Within hybrid DFT (HSE06), La3LuO9Y2 [P3m1] is found to have a volume of 15 Å³ per atom.
Within AM05, BO2SeY [Cmc21] (+2.4% uniaxial strain along [010]) is found to have an energy relative to the unstrained cell of 2.107 meV/atom and a uniaxial stress, positive in tension of 1.441 GPa.
In2MgO6Sn [P-3m1] (on the lattice of MgGa2SnO6) was studied in r2SCAN+D3(BJ), where its median energy of the optical transitions equals 8.587 eV.
Within r2SCAN+D3(BJ)-ATM+SOC, BaMg2O7Si2 [C2/c] (-2% uniaxial strain along [100]) is found to have a volume of 13 Å³ per atom. Experiment gives unstrained BaMg2O7Si2 (C2/c) a volume of 13.19 Å³/atom (diffraction).